DFT results

WMoRu6 in P-6m2, hexagonal, biaxially strained by +2% in the (0001) plane
functional: DFT (PBEsol)
lattice constant a: 5.550 Å
lattice constant c: 4.262 Å
density: 12.95 g/cm³
mean distance to the nearest neighbour: 2.665 Å
shortest distance from Ru to its first shell of neighbours: 2.662 Å
longest distance from Ru to its first shell of neighbours: 2.785 Å

YAlO3 in R-3c, rhombohedral
functional: DFT (PBE)
mean electronic relative permittivity: 4.232
long-wavelength refractive index (mean over directions): 2.057
birefringence (extraordinary less ordinary index): -0.049
lab value: YAlO3 (Pnma): refractive index = 1.96, size of the birefringence = 0.017 (single crystal, at 589 nm); YAlO3 (orthorhombic distorted perovskite (Pbnm), Pnma): electronic permittivity = 3.625 (single crystal, along b, 300 K, spectroscopic ellipsometry)

CuAl5 in P4/mmm, tetragonal
functional: DFT (PBE)
volume: 15.5 Å³ per atom

CdGeAs4P2 in P-6m2, hexagonal, pressurized to 3 GPa
functional: LAK
calculated band gap: 0.00 eV

Ca3Zn4As4 in Immm, orthorhombic, pressurized to 10 GPa
functional: DFT (PBE)
calculated band gap: 0.00 eV

ScInN2 in P4/mmm, tetragonal
functional: DFT (PBE)
calculated smallest direct gap: 1.109 eV

LuNbO4 in P-4m2
functional: DFT (r2SCAN)
volume: 11.2 Å³ per atom

Ta2I in C2/m, monoclinic
functional: DFT (PBE)
remark: doubtful: it includes the strain energy of another functional's geometry
formation energy: 0.50 eV per atom

NbCl2Br2 in Cm
functional: DFT (PBE)
electron effective mass: 1.62 electron masses

Mo2O3S3 in C2/m, monoclinic, pressurized to 7.5 GPa
functional: CHGNet 0.3.0 (machine-learned potential)
volume: 18.5 Å³ per atom

Fe4Co in Fmmm, orthorhombic
functional: DFT (PBEsol)
density: 8.591 g/cm³
mean distance to the nearest neighbour: 2.416 Å
lattice constant a: 2.790 Å
lattice constant b: 3.955 Å
lattice constant c: 19.78 Å
mean distance from the Co site to its 8 nearest neighbours: 2.416 Å

CsRbMnHgF6 in I-4m2, tetragonal
functional: DFT (PBEsol)
magnetic moment: 0.30 μB per atom

Mg2Cd4SeTe5 in Pmm2
functional: DFT (PBEsol)
remark: doubtful
mean electronic relative permittivity: 7.520
long-wavelength refractive index (mean over directions): 2.742

Ba2ZrPbO6 in P4/mmm, tetragonal, biaxially strained by +1% in the (110) plane
functional: vdW-DF-C09
energy relative to the unstrained cell: 2.872 meV/atom
mean in-plane stress, positive in tension: 2.905 GPa

GaAl4Sb5 in Imm2, orthorhombic, biaxially strained by +1.5% in the (100) plane
functional: DFT (PBEsol)
remark: doubtful
static dielectric constant: 14.9

LaMn2Ge2 in I4/mmm, tetragonal, AFM, alternating (001) planes
functional: DFT (PBEsol)
lattice constant a: 4.003 Å
lattice constant c: 10.91 Å
density: 7.481 g/cm³
mean distance to the nearest neighbour: 2.560 Å
lab value: LaMn2Ge2 (ThCr2Si2 type, I4/mmm): a = 4.198, c = 10.985 Å (powder, X-ray diffraction)